First-principles data

Within rigid-ion Morse (force field), SnZrSr2O6 (Amm2) (remark: doubtful) is found to have a bulk modulus of 168 GPa.

GaIn3Se3S (P3m1) ((0001)-plane biaxial strain: +1.6%) was studied in PBE+D3(BJ) (remark: doubtful: the gap is so narrow that the bands may be crossed or inverted), where its calculated smallest direct gap equals 0.111 eV.

Within DFT (PBEsol), Na2LaYO4 (C2/m) (-3% uniaxial strain along [100], other dimensions held) is found to have a mean electron effective mass of 0.46 electron masses.

Within LAK, ordered Sn0.5Ge0.25Si0.25 (Pm) (remark: doubtful: it includes the strain energy of another functional's geometry) is found to have a formation energy of 0.15 eV per atom.

Within HSE06@PBE, YLuO3 (R32) (+2% biaxial strain in the (11-20) plane) is found to have a calculated band gap of 6.04 eV.

A sheet of ZrPbPBr (+0.8% biaxial strain in its plane) was studied in DFT (PBEsol), where its work function equals 4.25 eV.

Cr2F5 (C2/c) was studied in PET-OMat-S (machine-learned potential), where its volume equals 13.7 Å³ per atom. In the lab, it shows a volume of 12.87 Å³/atom (diffraction).

WZn6TeN8 (Pm) was studied in HSE06@PBE, where its calculated smallest direct gap equals 2.702 eV.

ordered Mg0.5Zn0.5Cu3 (P4/mmm) ((110)-plane biaxial strain: +1.6%) was studied in DFT (r2SCAN), where its volume equals 12.7 Å³ per atom.

Within DFT (PBE), V2Sc2GeSi (P4mm) (uniaxially strained by +1% along [100]) is found to have a net magnetic moment of 0.14 μB per atom.

Within DFT (PBEsol), PtLa2Si6 (Amm2) is found to have a formation energy of -0.59 eV per atom.

ScTaO4 (Cmmm) was studied in DFT (PBE), where its hole mass (harmonic mean over directions) equals 2.227 m_e, its shear modulus (Hill average) equals 93.20 GPa and its Young's modulus (Hill average) equals 239.8 GPa.

An ultrathin sheet of ZnO (isotropic in-plane strain of +1.5%) was studied in HSE06@PBE, where its calculated band gap equals 2.41 eV.

FeZnTe2 (P-4m2) (+3.6% biaxial strain in the (001) plane) was studied in DFT (LDA), where its largest spin moment on one atom equals 3.029 μB.

Within DFT (PBEsol), Ti2SrBaO6 (Pmm2) (uniaxially strained by +1.5% along [100]) is found to have a volume of 12.4 Å³ per atom.

Al4CdO7 (C2/c) (uniaxially strained by +1.2% along [100]) was studied in DFT (r2SCAN), where its energy relative to the unstrained cell equals 0.666 meV/atom and its uniaxial stress, positive in tension equals 1.610 GPa.

MgCu2-type V2Zr was studied in PW91, where its density of states within about 0.2 eV of the Fermi level equals 1.828 states/eV per atom.

Within revPBE, SiC3O8 (P3m1) (remark: doubtful: it includes the strain energy of another functional's geometry) is found to have a formation energy of -1.02 eV per atom.

Within PET-MAD-S 1.6 (machine-learned potential), ordered Mo0.25W0.75 (Fm-3m) (+2% biaxial strain in (001), no Poisson relaxation) is found to have an energy relative to the unstrained cell of 19.99 meV/atom and a mean in-plane stress, positive in tension of 9.765 GPa.

Within EAM (force field), AuNi4Co2Fe (Pmm2) is found to have a bulk modulus of 158 GPa.

Within DFT (PBEsol), TiSe (P6_3/mmc) (lattice fixed to that of TiTe) is found to have a calculated band gap of 0.00 eV.

Within PET-OMAD-S (machine-learned potential), CdPbSSe (R3m) is found to have a volume of 23.8 Å³ per atom.

Within DFT (PBEsol), ZnCdAsCl (R3m) is found to have a lattice constant a of 4.127 Å, a lattice constant c of 20.63 Å, a density of 4.717 g/cm³, a mean distance to the nearest neighbour of 2.497 Å, a shortest distance from As to its first shell of neighbours of 2.386 Å and a longest distance from As to its first shell of neighbours of 2.526 Å.

Al5InAs6 (P3m1) was studied in AM05, where its hole mass (harmonic mean over directions) equals 0.253 m_e.